DFT results

Q: What does PET-OMat-S (machine-learned potential) give for tetragonal ordered Ga0.5Al0.5Sb [P-4m2, no. 115]?
A: The average lattice thermal conductivity at 300 K is 31.12 W m⁻¹ K⁻¹, the phonon thermal conductivity κph in the plane normal to c at 300 K is 31.39 W m⁻¹ K⁻¹, the c-axis κ_lat at 300 K is 30.59 W m⁻¹ K⁻¹ and the isotropic average of the lattice thermal conductivity tensor at 300 K in the absence of isotopic disorder is 31.66 W m⁻¹ K⁻¹.

Q: What does PET-OMat-S (machine-learned potential) give for cubic lithium oxide [Fm-3m, no. 225] ((111) in-plane biaxial strain of -1.2%)?
A: The average lattice thermal conductivity at 300 K is 21.08 W m⁻¹ K⁻¹, the phonon thermal conductivity κph in the plane normal to c at 300 K is 21.59 W m⁻¹ K⁻¹, the c-axis κ_lat at 300 K is 20.05 W m⁻¹ K⁻¹ and the isotropic average of the lattice thermal conductivity tensor at 300 K in the absence of isotopic disorder is 21.81 W m⁻¹ K⁻¹.

Task: estimate the PET-OMAD-S (machine-learned potential) result for trigonal GaBPSb [P3m1, no. 156] (remark: doubtful).
Answer: average lattice thermal conductivity at 300 K 50.12 W m⁻¹ K⁻¹, phonon thermal conductivity κph in the plane normal to c at 300 K 56.28 W m⁻¹ K⁻¹, c-axis κ_lat at 300 K 37.80 W m⁻¹ K⁻¹ and isotropic average of the lattice thermal conductivity tensor at 300 K in the absence of isotopic disorder 52.37 W m⁻¹ K⁻¹

Q: What does PET-OMat-S (machine-learned potential) give for BaCa2As2 [P-3m1]?
A: The average lattice thermal conductivity at 300 K is 2.386 W m⁻¹ K⁻¹, the phonon thermal conductivity κph in the plane normal to c at 300 K is 2.632 W m⁻¹ K⁻¹, the c-axis κ_lat at 300 K is 1.893 W m⁻¹ K⁻¹ and the isotropic average of the lattice thermal conductivity tensor at 300 K in the absence of isotopic disorder is 2.396 W m⁻¹ K⁻¹.

Task: estimate the PET-OMat-S (machine-learned potential) result for half-Heusler ScNiSb (at 2.5 GPa).
Answer: average lattice thermal conductivity at 300 K 14.74 W m⁻¹ K⁻¹ and isotropic average of the lattice thermal conductivity tensor at 300 K in the absence of isotopic disorder 15.24 W m⁻¹ K⁻¹
In experiments on ScNiSb (F-43m) at ambient pressure, the thermal conductivity is 8.1 W/(m K) (295 K, measured total).

Task: estimate the DFT-PBEsol result for monoclinic FeSeS [P2/m, no. 10] (superlattice period 1 + 1).
Answer: average lattice thermal conductivity at 300 K 26.86 W m⁻¹ K⁻¹ and isotropic average of the lattice thermal conductivity tensor at 300 K in the absence of isotopic disorder 29.90 W m⁻¹ K⁻¹

Task: estimate the PET-OMAD-S (machine-learned potential) result for half-Heusler HfNiSn [F-43m] (+3.6% biaxial strain in the (001) plane).
Answer: average lattice thermal conductivity at 300 K 10.60 W m⁻¹ K⁻¹, phonon thermal conductivity κph in the plane normal to c at 300 K 9.516 W m⁻¹ K⁻¹, c-axis κ_lat at 300 K 12.77 W m⁻¹ K⁻¹ and isotropic average of the lattice thermal conductivity tensor at 300 K in the absence of isotopic disorder 10.83 W m⁻¹ K⁻¹
Measurements on unstrained HfNiSn (F-43m) find a thermal conductivity of 12 W/(m K) (300 K). Measurements on unstrained HfNiSn (MgAgAs type, F-43m) find a thermal conductivity of 7 W/(m K) (298 K, approximate value).

Task: estimate the PET-OMAD-S (machine-learned potential) result for 6H-silicon carbide (uniaxially strained by -0.8% along [0001]).
Answer: average lattice thermal conductivity at 300 K 369.5 W m⁻¹ K⁻¹, phonon thermal conductivity κph in the plane normal to c at 300 K 417.2 W m⁻¹ K⁻¹, c-axis κ_lat at 300 K 274.0 W m⁻¹ K⁻¹ and isotropic average of the lattice thermal conductivity tensor at 300 K in the absence of isotopic disorder 416.1 W m⁻¹ K⁻¹
In the lab, SiC (6H, P63mc) shows a thermal conductivity of 490 W/(m K) (293 K, doping 1e17 cm-3) and a thermal conductivity of 4.9 W/(cm K) (single crystal, in the basal plane, 300 K, n-type, N impurity 1e17 per cm3, longitudinal heat flow). In the lab, unstrained SiC (6H, P63mc) shows a thermal conductivity of 273 W/(m K) (single crystal, along c, 300 K, semi-insulating).